Computed values

Task: estimate the r²SCAN result for CsCl-type iron monosilicide (remark: without LO-TO splitting).
Answer: top optical phonon 341 cm-1
In experiments on FeSi (cubic, P213), the highest zone-centre phonon is 466 cm⁻¹ (single crystal, 20 K, infrared reflectivity with Kramers-Kronig analysis).

Q: What does r²SCAN give for BaAg₂Br₈ (I422, no. 97) (+2% strain applied along the [110] axis) (remark: doubtful: it relaxed to a cell whose proportions differ from the given one's by over 8%; without LO-TO splitting)?
A: The top optical phonon is 244 cm-1.

Task: estimate the GGA-PBEsol result for Mg₂ZnO₃ (Cc, no. 9) (-2.4% (001) biaxial strain) (remark: without LO-TO splitting).
Answer: top optical phonon 568 cm-1

Task: estimate the HSE result for CaLaNiCu (Amm2, no. 38) (remark: without LO-TO splitting).
Answer: top optical phonon 179 cm-1

Task: estimate the r²SCAN result for w-BN (P63mc) (remark: without LO-TO splitting).
Answer: top optical phonon 1145 cm-1
As measured, BN (hexagonal, AA' stacking, P63/mmc) has a highest zone-centre phonon of 1366 cm⁻¹ (Raman spectroscopy).

Q: What does GGA-PBEsol give for ZrTi₂Pt₃Si₃ (P3m1, no. 156) (-1% (0001) biaxial strain) (remark: without LO-TO splitting)?
A: The top optical phonon is 331 cm-1.

Task: estimate the r²SCAN result for InGaAl₄Sb₆ (P3m1, no. 156) (remark: without LO-TO splitting).
Answer: top optical phonon 328 cm-1

Q: What does r²SCAN give for Ca2N2F (C2/c) (remark: without LO-TO splitting)?
A: The top optical phonon is 1249 cm-1.

Q: What does SevenNet-0 (machine-learned potential) give for CaScCu₂Pb₂ (P3̄m1, no. 164) (+0.5% (0001) biaxial strain) (remark: without LO-TO splitting)?
A: The top optical phonon is 164 cm-1.

Q: What does HSE give for Ca₆Se₃O₂ (C2/m, no. 12) (remark: without LO-TO splitting)?
A: The top optical phonon is 315 cm-1.

Task: estimate the PET-OMat-S (machine-learned potential) result for Ag2SbAlS4 (I-4) (remark: without LO-TO splitting).
Answer: top optical phonon 384 cm-1

Task: estimate the GGA-PBEsol result for Rb₂InAsI₆ (R3, no. 146) (at 1 GPa) (remark: without LO-TO splitting).
Answer: top optical phonon 135 cm-1

Q: What does MACE-MPA-0 (machine-learned potential) give for Au2ZnGeS4 (I-42m) (remark: without LO-TO splitting)?
A: The top optical phonon is 299 cm-1.

Task: estimate the LDA result for Ge₂InSbSe₅ (R3m, no. 160) (remark: without LO-TO splitting).
Answer: top optical phonon 223 cm-1

Q: What does r²SCAN give for In3AlSb4 (P-43m) (remark: without LO-TO splitting)?
A: The top optical phonon is 291 cm-1.

Task: estimate the SevenNet-l3i5 (machine-learned potential) result for Zr₃Sn (P6₃/mmc, no. 194) (remark: without LO-TO splitting).
Answer: top optical phonon 164 cm-1

Task: estimate the LDA result for cubic perovskite rubidium calcium chloride (remark: without LO-TO splitting).
Answer: top optical phonon 315 cm-1

Task: estimate the LDA result for Ge3C (P3m1) (remark: without LO-TO splitting).
Answer: top optical phonon 618 cm-1

Task: estimate the MACE-MPA-0 (machine-learned potential) result for Sc₂HfInC (P4/mmm, no. 123) (+1.5% [110] uniaxial strain, lateral dimensions fixed) (remark: without LO-TO splitting).
Answer: top optical phonon 368 cm-1

Task: estimate the r²SCAN result for InAl₃N₃Sb (P3m1, no. 156) (remark: without LO-TO splitting).
Answer: top optical phonon 781 cm-1

Q: What does SevenNet-0 (machine-learned potential) give for Tl₂BiOF₅ (I4mm, no. 107) (remark: without LO-TO splitting)?
A: The top optical phonon is 616 cm-1.

Q: What does HSEsol give for LiLa2RuO6 (C2/m) (remark: not the ground state; without LO-TO splitting)?
A: The top optical phonon is 747 cm-1.

Q: What does r²SCAN give for MnVCo₆Si₄ (C2/m, no. 12) (lattice parameters set to MnVCo₆Ga₄ values) (remark: without LO-TO splitting)?
A: The top optical phonon is 327 cm-1.

Task: estimate the GGA-PBEsol result for MoMn2Al (Fm-3m) (-4.5% biaxial strain in the (001) plane, other dimensions held) (remark: without LO-TO splitting).
Answer: top optical phonon 424 cm-1